Calculations on Pb2Sn2MgCdS6 (space group #5) with TASK yield a calculated minimum direct band gap of 1.307 eV.
Calculations on SrAgAuSiTe3Se (space group #1) with DFT-HSE06 yield a calculated minimum direct band gap of 1.232 eV and a direction-averaged hole mass mh (harmonic mean) of 0.390 m_e.
Calculations on Cu2HgSiS2TeSe (space group P1) (-3% biaxial strain in the (001) plane) with r2SCANh yield a calculated minimum direct band gap of 1.321 eV.
Calculations on COSe (space group #160) with HSE06+D3 yield a calculated minimum direct band gap of 5.476 eV, a direction-averaged hole mass mh (harmonic mean) of 2.760 m_e, an arithmetic mean of the Voigt and Reuss shear moduli of 2.58 GPa, a VRH Young's modulus of 6.47 GPa, a single-crystal elastic constant C11 of 6.75 GPa and a single-crystal elastic constant C12 of 2.57 GPa.
With GW (G0W0@HSE06), we obtain for C6H4F8N2O6 (space group P-1) (-0.8% biaxial strain in the (100) plane) a calculated minimum direct band gap of 9.658 eV.
Calculations on Hf2SnGeO8 (space group #119) (applied [110]–[001] shear of +0.75%) with DFT-HSE06 yield a calculated minimum direct band gap of 5.096 eV.
Calculations on Be2Cd3SSe4 (space group #119) (+1.5% biaxial strain parallel to (001)) with OFR2 yield a calculated minimum direct band gap of 1.215 eV.
Calculations on Ba5Se2S2Te (space group Immm) with M05 yield a calculated minimum direct band gap of 3.924 eV.
Calculations on BeHg3Se2Te2 (space group #35) with DFT-HSE06 yield a calculated minimum direct band gap of 0.846 eV.
Calculations on Cd5MgTe5S (space group #8) with r2SCANh yield a calculated minimum direct band gap of 0.791 eV.
With DD-RSH-CAM, we obtain for C18H16N4O2 (space group P-1) (at 2 GPa) a calculated minimum direct band gap of 3.460 eV.
Calculations on Mg6Te5Se (space group C2/m) (-2.4% uniaxial strain along [010]) with DFT-r2SCAN yield a calculated minimum direct band gap of 1.224 eV.
Calculations on GaS (space group #166) (uniaxial ε_[11-20] = +2.4%, ε⊥ = 0) with HSE06+D3 yield a calculated minimum direct band gap of 2.383 eV, a direction-averaged hole mass mh (harmonic mean) of 0.533 m_e, an energy relative to the unstrained structure of 4.332 meV atom⁻¹ and a uniaxial stress σ (positive in tension) of 2.951 GPa. Experimentally, GaS (3-layer polytype, R-3m) has a band gap of 2.55 eV (film, room-temperature photoluminescence).
With PBEsol+D3(BJ), we obtain for C2Cl16Si6 (space group #2) (under 4.5 GPa) a calculated minimum direct band gap of 4.334 eV.
With DFT-HSE06, we obtain for chalcopyrite CdSnAs2 (space group I-42d) (-1.5% biaxial strain in the (001) plane) a calculated minimum direct band gap of 0.358 eV, an energy relative to the unstrained structure of 3.631 meV atom⁻¹ and a mean in-plane normal stress in the tension-positive convention of -1.329 GPa. In experiments on unstrained CdSnAs2 (I-42d), the band gap is 0.26 eV.
Calculations on Ba2ZnAsSb (space group #36) (in the Sr2ZnAsSb lattice) with PBEsol+D3 (remark: doubtful: the gap is so narrow that the bands may be crossed or inverted) yield a calculated minimum direct band gap of 0.466 eV.
Calculations on In3GaAl4SbAs7 (space group #6) ((100) in-plane biaxial strain of +3.6%, no out-of-plane cell relaxation) with r2SCAN0 yield a calculated minimum direct band gap of 1.405 eV.
With DFT-PBEsol, we obtain for CuZnHgBSe4 (space group #82) (+1% strain applied along the [100] axis) a calculated minimum direct band gap of 0.248 eV.
Calculations on CaHfS3 (space group #148) with DFT-r2SCAN yield a calculated minimum direct band gap of 2.820 eV.
Calculations on CH3SnNO (space group #62) with HSE06+D3(BJ) yield a calculated minimum direct band gap of 6.087 eV and a direction-averaged hole mass mh (harmonic mean) of 3.989 m_e.
Calculations on a free-standing 2D crystal of WMoS3Se (+2% in-plane uniaxial strain perpendicular to the shortest lattice vector) with evGW0@r2SCAN yield a calculated minimum direct band gap of 2.647 eV.
With DFT-HSE06, we obtain for Cs2GeClBr3 (space group #71) (-1% biaxial strain parallel to (001)) a calculated minimum direct band gap of 1.864 eV, a direction-averaged hole mass mh (harmonic mean) of 0.197 m_e, an energy relative to the unstrained structure of 1.105 meV atom⁻¹ and a mean in-plane normal stress in the tension-positive convention of -0.444 GPa.
With DFT-HSE06, we obtain for BaSrZnBi2 (space group #36) (in the BaCaZnBi2 lattice) a calculated minimum direct band gap of 0.518 eV.
Calculations on Ba3SrTa2O9 (space group #176) (under 6 GPa) with DFT-PBEsol yield a calculated minimum direct band gap of 4.117 eV.